crystal  symmetry  system  experiment  theory  result
Ge7Si  Pmm2  -  -  PET-MAD-S 1.6 (machine-learned potential)  lowest zone-centre optic mode frequency (negative when imaginary) 73.83 1/cm
Ga1 In1 O3  No. 148  biaxially strained by -0.5% in the (0001) plane  -  r²SCAN  ε_⊥ (normal to the (0001) plane) 0.447 %
Ge3 Ni3 Pt1 Si1  No. 6  biaxially strained by -1% in the (001) plane  -  GGA-PBEsol  volume 13.4 A^3/atom
Heusler TiCo2Sn  No. 225  -1% uniaxial strain parallel to [110]  unstrained TiCo2Sn (Fm-3m): volume 13.96 Å³/atom (diffraction)  PET-OMat-S (machine-learned potential)  volume 14.0 A^3/atom
ScPO4 (scandium(III) phosphate)  No. 82  -  ScPO4 (I41/amd): volume 10.43 Å³/atom (diffraction)  GGA-PBEsol  volume 21.7 A^3/atom
F2 I1 Na1  No. 166  -  -  PET-MAD-S 1.6 (machine-learned potential)  E_form -1.82 eV per atom
ordered Si0.5Ge0.5  No. 40  -1.6% uniaxial strain parallel to [100]  -  LDA  lowest zone-centre optic mode frequency (negative when imaginary) 70.83 1/cm
Nb1 Re1 S8 Ta2  No. 156  -  -  LDA  density of states within about 0.4 eV of the Fermi energy 0.623 states/eV per atom